DFT results

Task: estimate the HSE06 hybrid DFT result for TeSO4 [Cc].
Answer: calculated direct gap E_g^dir 4.65 eV, calculated fundamental gap including spin–orbit effects 4.13 eV, density 3.97 g/cm³ and ΔE vs. competing phases 95 meV atom⁻¹

Task: estimate the HSE06 hybrid DFT result for β-HfNBr [R-3m].
Answer: calculated direct gap E_g^dir 3.49 eV and calculated fundamental gap including spin–orbit effects 2.75 eV

Q: What does HSE06+D3 give for LiCuIn2Te4 [I-4]?
A: The calculated direct gap E_g^dir is 1.79 eV, the calculated fundamental gap including spin–orbit effects is 1.51 eV, the density is 5.65 g/cm³ and the ΔE vs. competing phases is 5 meV atom⁻¹.

Task: estimate the HSE06 hybrid DFT result for CaBe2N2 [P-3m1].
Answer: calculated direct gap E_g^dir 4.23 eV

Task: estimate the HSE06 hybrid DFT result for InGaSnO5 [Pnma].
Answer: calculated direct gap E_g^dir 3.40 eV and calculated fundamental gap including spin–orbit effects 3.36 eV

Q: What does HSE06 hybrid DFT give for ZnNiO2 [R-3m]?
A: The calculated direct gap E_g^dir is 3.35 eV, the density is 6.87 g/cm³ and the ΔE vs. competing phases is 77 meV atom⁻¹.

Q: What does HSE06 hybrid DFT give for Pr2VO4(AsO4) [I-4m2] (remark: 4f levels left out)?
A: The calculated direct gap E_g^dir is 5.09 eV and the calculated fundamental gap including spin–orbit effects is 5.08 eV.

Task: estimate the HSE06 hybrid DFT result for Al2GeTe [I-42d].
Answer: calculated direct gap E_g^dir 1.61 eV and calculated fundamental gap including spin–orbit effects 1.45 eV

Task: estimate the HSE06 hybrid DFT result for ZrGe2O6 [P-31m].
Answer: calculated direct gap E_g^dir 5.49 eV and calculated fundamental gap including spin–orbit effects 5.31 eV

Task: estimate the HSE06 hybrid DFT result for Ag2GaAlSe4 [I-4].
Answer: calculated direct gap E_g^dir 1.88 eV and calculated fundamental gap including spin–orbit effects 1.83 eV

Q: What does HSE06 hybrid DFT give for Mn3Ge5Br16 [C2/m]?
A: The calculated direct gap E_g^dir is 3.52 eV and the calculated fundamental gap including spin–orbit effects is 3.41 eV.

In experiments on La2S3 (γ, Th3P4-defect structure, I-43d), the optical gap is 2.9 eV.
Task: estimate the r2SCAN+rVV10 result for alpha-lanthanum(III) sulfide.
Answer: calculated direct gap E_g^dir 1.28 eV

Q: What does HSE06 hybrid DFT give for Lu2ZrO5 [Cmcm]?
A: The calculated direct gap E_g^dir is 5.95 eV, the calculated fundamental gap including spin–orbit effects is 5.76 eV, the density is 7.22 g/cm³ and the ΔE vs. competing phases is 19 meV atom⁻¹.

In experiments on SnGe7 (alloy, Fd-3m), the band gap is 0.44 eV (film, 295 K, micro-photoluminescence peak of the direct band-edge emission).
Q: What does HSE06 hybrid DFT give for SnGe7 [P-43m]?
A: The calculated direct gap E_g^dir is 0.13 eV.

Q: What does HSE06 hybrid DFT give for yttrium diselenide [C2/m]?
A: The calculated direct gap E_g^dir is 2.41 eV.

Task: estimate the HSE06 hybrid DFT result for CaAl2Se2S2 [Fddd].
Answer: calculated direct gap E_g^dir 4.23 eV

Experiment gives GdBiO3 (fluorite-type cubic, Fm-3m) a band gap of 2.25 eV (powder, UV-Vis diffuse reflectance).
Q: What does HSE06 hybrid DFT give for GdBiO3 [R-3]?
A: The calculated direct gap E_g^dir is 3.89 eV and the calculated fundamental gap including spin–orbit effects is 3.68 eV.

As measured, LiZnN (F-43m) has a band gap of 1.98 eV (photoacoustic spectroscopy) and a density of 4.61 g/cm³ (antifluorite type).
Task: estimate the r2SCANh result for Nowotny–Juza lithium zinc nitride.
Answer: calculated direct gap E_g^dir 1.78 eV, density 5.02 g/cm³ and ΔE vs. competing phases -102 meV atom⁻¹

Task: estimate the HSE06+D3 result for CdSnSbAs [Cc].
Answer: calculated direct gap E_g^dir 0.37 eV, calculated fundamental gap including spin–orbit effects 0.22 eV, density 5.92 g/cm³ and ΔE vs. competing phases 27 meV atom⁻¹

When NbON (P21/c) is measured, the optical gap is 2.1 eV (at an unstated temperature, on a film) and the band gap is 2.1 eV (film).
Task: estimate the HSE06 hybrid DFT result for baddeleyite-type niobium(V) oxynitride [P21/c].
Answer: calculated direct gap E_g^dir 2.86 eV and calculated fundamental gap including spin–orbit effects 2.74 eV

Q: What does HSE06 hybrid DFT give for ZnGaPS [R3m]?
A: The calculated direct gap E_g^dir is 2.90 eV and the calculated fundamental gap including spin–orbit effects is 2.75 eV.

Task: estimate the HSE06 hybrid DFT result for GeSiSe3 [P21/c].
Answer: calculated direct gap E_g^dir 2.36 eV and calculated fundamental gap including spin–orbit effects 2.33 eV

Experiment gives CdZn3Se4 (alloy, F-43m) a band gap of 2.46 eV (film, 15 K, photoluminescence).
Task: estimate the HSE06 hybrid DFT result for CdZn3Se4 [P-43m].
Answer: calculated direct gap E_g^dir 2.11 eV

Task: estimate the r2SCAN+rVV10 result for Bi3InS6 [R3m].
Answer: calculated direct gap E_g^dir 1.16 eV